Computed values

| Formula | Symmetry | System | Theory | Remark | Result | observed |
|---|---|---|---|---|---|---|
| Ga2AlNSb2 | Imm2 | - | LDA | - | D(E) averaged from about 0.2 eV below to about 0.2 eV above E_F 0.126 states/eV per atom | - |
| B3N2P | P3m1 | - | PBEsol | - | D(E) averaged from about 0.2 eV below to about 0.2 eV above E_F 0.064 states/eV per atom; G_Hill 188.8 GPa; modulus of elasticity (Hill average) 453.4 GPa; c11 462.7 GPa; c12 76.64 GPa; c13 146.0 GPa | - |
| MgHg3O4 | Pmmm, no. 47 | - | r²SCAN | - | D(E) averaged from about 0.2 eV below to about 0.2 eV above E_F 0.195 states/eV per atom | - |
| Hf2TaNi | P4/mmm, no. 123 | - | optB88-vdW | - | D(E) averaged from about 0.2 eV below to about 0.2 eV above E_F 0.752 states/eV per atom; average Fermi velocity 3.169 10⁵ m/s | - |
| YZrPb | P4/nmm, no. 129 | - | PBEsol | - | D(E) averaged from about 0.2 eV below to about 0.2 eV above E_F 0.847 states/eV per atom; G_Hill 33.11 GPa; modulus of elasticity (Hill average) 86.79 GPa; c11 103.1 GPa; c12 75.29 GPa; c13 44.47 GPa | - |
| TiPtRhZn | I-4m2, no. 119 | at the lattice parameters of TiPtNiZn | HSE06 | - | D(E) averaged from about 0.2 eV below to about 0.2 eV above E_F 0.326 states/eV per atom; average Fermi velocity 7.150 10⁵ m/s | - |
| HfV2C2 | R-3m, no. 166 | - | optB86b-vdW | - | D(E) averaged from about 0.2 eV below to about 0.2 eV above E_F 0.446 states/eV per atom | - |
| Hf2PdCu | P4/mmm, no. 123 | - | rMS-RPBEl | - | D(E) averaged from about 0.2 eV below to about 0.2 eV above E_F 0.866 states/eV per atom; average Fermi velocity 3.477 10⁵ m/s | - |
| WTaMoRu | P4mm, no. 99 | - | r²SCAN | - | D(E) averaged from about 0.2 eV below to about 0.2 eV above E_F 0.644 states/eV per atom; average Fermi velocity 3.722 10⁵ m/s; ħω_p (directional average) 4.021 eV; basal-plane Drude plasma energy ħω_p 4.238 eV; ħω_p,c 3.546 eV; directionally averaged resistivity–mean free path product 14.47 10⁻¹⁶ Ω m² | - |
| ScP2 | P6/mmm, no. 191 | - | HSE06 | - | D(E) averaged from about 0.2 eV below to about 0.2 eV above E_F 0.364 states/eV per atom; average Fermi velocity 10.01 10⁵ m/s | - |
| RuPdAs | F-43m, no. 216 | - | PBEsol | - | D(E) averaged from about 0.2 eV below to about 0.2 eV above E_F 0.453 states/eV per atom; average Fermi velocity 6.330 10⁵ m/s; G_Hill 76.20 GPa; modulus of elasticity (Hill average) 203.0 GPa; c11 346.2 GPa; c12 129.5 GPa | - |
| MgTiGa2 | P4/mmm, no. 123 | +1.6% [001] uniaxial strain, lateral dimensions fixed | PBEsol | - | D(E) averaged from about 0.2 eV below to about 0.2 eV above E_F 0.378 states/eV per atom; average Fermi velocity 5.248 10⁵ m/s; strain energy 2.300 meV per atom; uniaxial tensile stress (negative in compression) 2.801 GPa | - |
| V2Al | I4/mmm | - | rev-vdW-DF2 | - | D(E) averaged from about 0.2 eV below to about 0.2 eV above E_F 0.925 states/eV per atom; average Fermi velocity 2.788 10⁵ m/s | - |
| LaCu3 | R-3m, no. 166 | at the lattice parameters of SrCu3 | GAM | - | D(E) averaged from about 0.2 eV below to about 0.2 eV above E_F 0.888 states/eV per atom; average Fermi velocity 3.247 10⁵ m/s | - |
| Pd2GeSi | P4mm | - | HSE06 | - | D(E) averaged from about 0.2 eV below to about 0.2 eV above E_F 0.197 states/eV per atom | - |
| ScHfMo4 | F-43m, no. 216 | - | HSE06 | - | D(E) averaged from about 0.2 eV below to about 0.2 eV above E_F 0.591 states/eV per atom; G_Hill 68.60 GPa; modulus of elasticity (Hill average) 184.1 GPa; c11 267.0 GPa; c12 157.0 GPa; c44 79.54 GPa | - |
| ZrPtS4 | Cm | - | LDA | - | D(E) averaged from about 0.2 eV below to about 0.2 eV above E_F 0.364 states/eV per atom | - |
| Mo2TiTe6 | R-3 | - | mBEEF | - | D(E) averaged from about 0.2 eV below to about 0.2 eV above E_F 0.419 states/eV per atom | - |
| CSi3 | C2/m, no. 12 | - | GFN1-xTB (tight binding) | - | D(E) averaged from about 0.2 eV below to about 0.2 eV above E_F 0.069 states/eV per atom | - |
| MgY2Ir2 | Immm, no. 71 | under 1.5 GPa pressure | rMS-RPBEl | - | D(E) averaged from about 0.2 eV below to about 0.2 eV above E_F 0.473 states/eV per atom | - |
| L12 Fe3Ga | Pm-3m, no. 221 | under +4.5% shear between [001] and [110] | HSE06 | - | D(E) averaged from about 0.2 eV below to about 0.2 eV above E_F 0.432 states/eV per atom; spin polarisation of the electronic states near the Fermi level -41.08 %; largest local spin magnetic moment μ_spin 3.000 μ_B; strain energy -2.270 meV per atom; shear stress 2.184 GPa | unstrained Fe3Ga (Fm-3m): ordered moment 2.5 μB (for Fe) |
| Sr2NiCuSb2 | P-6m2 | - | HSE06 | - | D(E) averaged from about 0.2 eV below to about 0.2 eV above E_F 0.226 states/eV per atom; G_Hill 28.62 GPa; modulus of elasticity (Hill average) 73.17 GPa; c11 109.2 GPa; c12 59.98 GPa; c13 24.84 GPa | - |
| Ni2SnSb | R-3m, no. 166 | at the lattice parameters of Au2SnSb | PBEsol | - | D(E) averaged from about 0.2 eV below to about 0.2 eV above E_F 0.703 states/eV per atom; average Fermi velocity 5.196 10⁵ m/s | - |
| Ga5Sn | Cmmm, no. 65 | - | r²SCAN | - | D(E) averaged from about 0.2 eV below to about 0.2 eV above E_F 0.415 states/eV per atom | - |
| Mg6Bi2N | Fm-3m, no. 225 | - | rev-vdW-DF2 | - | D(E) averaged from about 0.2 eV below to about 0.2 eV above E_F 0.320 states/eV per atom | - |
| BaLiSi | P63/mmc | - | HSE12s+SOC | doubtful: it relaxed to a cell whose proportions differ from the given one's by over 8% | D(E) averaged from about 0.2 eV below to about 0.2 eV above E_F 1.249 states/eV per atom | - |
| NbCuCo4 | F-43m | - | PBEsol+SOC | - | D(E) averaged from about 0.2 eV below to about 0.2 eV above E_F 1.395 states/eV per atom; largest local spin magnetic moment μ_spin 0.870 μ_B; maximum absolute m_orb over all atomic sites 0.061 μ_B | - |
| Hf2CuPdAl2 | C2/m | - | HSE06 | - | D(E) averaged from about 0.2 eV below to about 0.2 eV above E_F 0.713 states/eV per atom | - |
| delafossite CuFeO2 | R-3m, no. 166 | - | AM05 | doubtful: it relaxed to a cell whose proportions differ from the given one's by over 8% | D(E) averaged from about 0.2 eV below to about 0.2 eV above E_F 0.807 states/eV per atom; average Fermi velocity 0.995 10⁵ m/s; spin polarisation of the electronic states near the Fermi level -94.41 %; largest local spin magnetic moment μ_spin 1.010 μ_B | ordered moment 4.4 μB (for Fe, by neutron diffraction) |
| InAs | P4/nmm, no. 129 | - | MS-PBEl | doubtful | D(E) averaged from about 0.2 eV below to about 0.2 eV above E_F 0.230 states/eV per atom | - |
| Ti6HfAl | P-6m2 | +1% biaxial strain in the (0001) plane, other dimensions held | PBEsol | - | D(E) averaged from about 0.2 eV below to about 0.2 eV above E_F 0.923 states/eV per atom; strain energy 2.924 meV per atom; mean biaxial stress (tension positive) 2.565 GPa | - |
| Ca2RuGaN | P4/mmm, no. 123 | - | PBEsol | - | D(E) averaged from about 0.2 eV below to about 0.2 eV above E_F 0.296 states/eV per atom; G_Hill 50.90 GPa; modulus of elasticity (Hill average) 128.0 GPa; c11 152.2 GPa; c12 5.35 GPa; c13 50.51 GPa | - |